crystal  symmetry  case  experiment  theory  remark  result
LaCu<sub>2</sub>B<sub>2</sub>C  I4/mmm, #139  -  -  vdW-DF-cx  -  density of electronic states g(E) within roughly 0.2 eV on either side of the Fermi level 0.404 states/eV per atom
In<sub>2</sub>GaN<sub>3</sub>  P-3m1, #164  under uniaxial strain of +0.75% in the [0001] direction  -  PET-OMat-S+D3(BJ) (machine-learned potential)  -  volume 11.7 Å³ per atom
MgCd<sub>2</sub>Sn  P4/mmm, #123  same cell size and shape as MgAg<sub>2</sub>Sn  -  DFT (r2SCAN)  -  ρ(300 K) 5.1 μΩ-cm
In<sub>2</sub>Al<sub>3</sub>As<sub>4</sub>Bi  R3m, #160  -  -  DFT (r2SCAN)  -  ρ 5.077 g/cm³; mean nearest-neighbour distance 2.516 angstrom; lattice parameter along the a axis 4.232 angstrom; length of lattice vector c 51.83 angstrom; mean distance between the bismuth site and the 4 closest atoms 2.715 angstrom
Sr2Mg2SiGe  Pmc21  -  -  optPBE-vdW  -  Debye temperature derived from elastic moduli 337.9 K
InGa6P7  R3m  -  -  PET-OMAD-S (machine-learned potential)  -  minimum optical phonon frequency ω<sub>min</sub> at the Γ point (imaginary modes negative) 36.87 cm⁻¹
cristobalite-type AlPO<sub>4</sub>  I-4, #82  -  AlPO4 (phase not stated): optical gap 8.1 eV  GLLB-SC  -  calculated electronic band gap 10.37 eV
GaAs  P4<sub>2</sub>/mnm, #136  biaxial ε<sub>∥</sub> = +3.6%, (001) plane  unstrained GaAs (F-43m): volume 22.59 Å³/atom (diffraction)  Tersoff (force field)  -  volume 24.9 Å³ per atom
NbSi  Fm-3m, #225  -  -  WC  doubtful: it includes the strain energy of another functional's geometry  total-energy difference E − E_Cmcm 365.6 meV per atom
Ta<sub>4</sub>CN  I-4m2, #119  -  -  DFT (PBEsol)  doubtful  basal-plane resistivity due to electron-phonon scattering at 300 K 78.01 μΩ-cm; c-axis electron-phonon resistivity at 300 K 239.6 μΩ-cm; electron-phonon mass enhancement parameter λ 1.251; electronic MFP λ<sub>e</sub> (T = 300 K) 1.343 nm
NiCo<sub>3</sub>  Pm-3m, #221  same cell size and shape as MoCo<sub>3</sub>  -  DFT (r2SCAN)  -  minimum optical phonon frequency ω<sub>min</sub> at the Γ point (imaginary modes negative) 174.8 cm⁻¹
TiW<sub>2</sub>Sn  Ama2, #40  -  -  hybrid DFT (HSE06)  -  calculated electronic band gap 0.00 eV
MgZnO<sub>2</sub>  R3m, #160  biaxial ε<sub>∥</sub> = -1.5%, (0001) plane  -  rigid-ion Morse (force field)  -  volume 11.7 Å³ per atom
Sc3CoNiPt  I4/mmm  -  -  DFT (r2SCAN)  doubtful  bulk modulus B<sub>0</sub> 123 GPa
Sc4B2SbTe  P-6m2  -  -  SevenNet-0 (machine-learned potential)  -  bulk modulus B<sub>0</sub> 70 GPa
TiMoSi  Ima2, #46  -  -  PET-MAD-S 1.6 (machine-learned potential)  -  shear modulus (VRH average) 115.2 GPa; Young's modulus (Voigt–Reuss–Hill average) 281.1 GPa; highest zone-center phonon frequency of the computed cell 426.6 cm⁻¹; formation energy referenced to the I4/mcm phases of Ti<sub>2</sub>Si and Mo<sub>2</sub>Si -74.18 meV per atom; ν (Hill average) 0.220; longitudinal wave velocity of the polycrystalline aggregate 7.053 km/s
Al3B3As4Sb2  P3m1  -1.5% biaxial strain in the (0001) plane  -  SevenNet-l3i5+D3(BJ) (machine-learned potential)  without LO-TO splitting  maximum zone-center phonon frequency (no LO-TO splitting) 718 cm⁻¹
ZrNBr  R-3m, #166  -  -  r²SCAN+D3(BJ)  -  calculated electronic band gap 1.74 eV
Hf<sub>3</sub>TiO<sub>8</sub>  C2/m, #12  -  -  DFT (r2SCAN)  doubtful: two programs disagree under PBEsol  Tr(κ<sub>L</sub>)/3 at 300 K 7.312 W/mK; isotopically pure lattice thermal conductivity κ<sub>pure</sub> at 300 K, averaged over x, y and z 7.330 W/mK
CdZn3S3Te  Cm  +3% uniaxial strain along [100], other dimensions held  -  Stillinger-Weber (force field)  -  minimum optical phonon frequency ω<sub>min</sub> at the Γ point (imaginary modes negative) 75.96 cm⁻¹
NiSi<sub>2</sub>  Fm-3m, #225  biaxial ε<sub>∥</sub> = +2.25%, (110) plane  -  MACE-MPA-0 (machine-learned potential)  -  minimum optical phonon frequency ω<sub>min</sub> at the Γ point (imaginary modes negative) 238.2 cm⁻¹
PbMg<sub>4</sub>TeS<sub>2</sub>Se<sub>2</sub>  Cm, #8  -  -  DFT (r2SCAN)  -  electron effective mass 0.50 m0
BaMnSnSb  Cmcm, #63  -  -  PBEsol+DMFT  -  largest paramagnetic-state d-shell local moment at long times 3.633 μB; largest instantaneous d-shell moment m<sub>inst</sub> 3.743 μB
Hf<sub>2</sub>N<sub>2</sub>AtBr  C2/c, #15  -  -  vdW-DF2  -  formation energy per atom -1.71 eV per atom